Calculated properties

Q: What does HISS give for Na2Ga2O2SSe (Pm) ((001) biaxial strain, ε = +1%)?
A: The computed band gap is 4.1 eV.

When BiO2 (C2/c) is measured, the optical gap is 2.0 eV (at an unstated temperature).
Q: What does HSE06 hybrid DFT give for BiO2 (C2/c) (remark: doubtful: this method may have relaxed the cell to another structure than the given one)?
A: The computed band gap is 2.2 eV.

Q: What does DFT-LDA give for Ba4Po3S (Pm-3m)?
A: The computed band gap is 1.5 eV.

Task: estimate the LMBJ result for GeSiC2 (R3m) (at 20 GPa).
Answer: computed band gap 0.8 eV

Q: What does HLE16 give for InGaS2 (P2_1/m)?
A: The computed band gap is 1.3 eV.

In the lab, unstrained V2CGe (MAX phase, P63/mmc) shows a band gap of 0 eV (a metal, no gap).
Q: What does HSE06 hybrid DFT give for V2CGe (P63/mmc) (+1.12% shear strain between [1-100] and [11-20])?
A: The computed band gap is 0.0 eV.

Q: What does r2SCAN meta-GGA give for PdMnO2 (R-3m) (on the lattice of PdCoO2)?
A: The computed band gap is 0.0 eV.

Task: estimate the DFT (PBEsol) result for MnFeSn2 (Fm-3m).
Answer: computed band gap 0.0 eV

Q: What does HSE06+D3(BJ) give for Hf2N2AtBr (C2/c)?
A: The computed band gap is 2.9 eV.

Task: estimate the HSE06 hybrid DFT result for TiSnS2Se2 (C2).
Answer: computed band gap 1.5 eV

Q: What does rSCAN give for IrCuPt4 (I422) (cell parameters taken from IrCuAl4)?
A: The computed band gap is 0.0 eV.

Q: What does HSE06 hybrid DFT give for SrSnTeO6 (P312)?
A: The computed band gap is 4.7 eV.

Q: What does PBE0 give for CaClI (C2/m) (pressure: 0.5 GPa)?
A: The computed band gap is 6.2 eV.

Task: estimate the r2SCAN meta-GGA result for AgGa (P-6m2).
Answer: computed band gap 0.0 eV

Task: estimate the DFT (PBEsol) result for TiTa3 (P4/nmm).
Answer: computed band gap 0.0 eV

Q: What does mTASK give for KNaNb2O6 (Pm)?
A: The computed band gap is 3.0 eV.

Q: What does evGW0@r²SCAN give for monoclinic ZnWO4 (uniaxial strain ε = -1.2% along [001])?
A: The computed band gap is 4.9 eV.

Q: What does HSE06 hybrid DFT give for Rb2MgCdAs2 (P-4m2) (cell parameters taken from K2MgCdAs2)?
A: The computed band gap is 1.4 eV.

Q: What does HSE06 hybrid DFT give for Ti2PdAl3 (R-3m)?
A: The computed band gap is 0.0 eV.

Task: estimate the r2SCAN meta-GGA result for B7N5P2 (I-4m2) (pressure: 20 GPa).
Answer: computed band gap 0.7 eV

Task: estimate the DFT-LDA result for Hf2WGa3 (R-3m).
Answer: computed band gap 0.0 eV

Task: estimate the r²SCAN+D4 result for MgCaO2 (R3m) (pressure: 4 GPa).
Answer: computed band gap 3.8 eV

Q: What does HSE06 hybrid DFT give for CsKNaP (P-3m1)?
A: The computed band gap is 0.8 eV.

Q: What does HSE12+SOC give for CaPd2Ga3 (P6/mmm)?
A: The computed band gap is 0.0 eV.

Q: What does HSE03 give for Ti2AgNiAl2 (P-6m2)?
A: The computed band gap is 0.0 eV.

Q: What does DD-r²SCANH give for BAl4As4Sb (Imm2)?
A: The computed band gap is 1.1 eV.

Task: estimate the DFT (PBEsol) result for AuAs (Imma).
Answer: computed band gap 0.0 eV

Q: What does GLLB-SC give for Al2PAs (P-4m2)?
A: The computed band gap is 2.3 eV.

Task: estimate the HSE06 hybrid DFT result for Rb4MgP2 (R-3m).
Answer: computed band gap 1.0 eV

Q: What does r²SCAN0+SOC give for AuGaS2 (I-42d)?
A: The computed band gap is 1.8 eV.

Task: estimate the LDA+SOC result for AlSeH (P1).
Answer: computed band gap 1.7 eV

Task: estimate the GW (G₀W₀@r²SCAN) result for Sc3BiAs4O16 (P2).
Answer: computed band gap 5.6 eV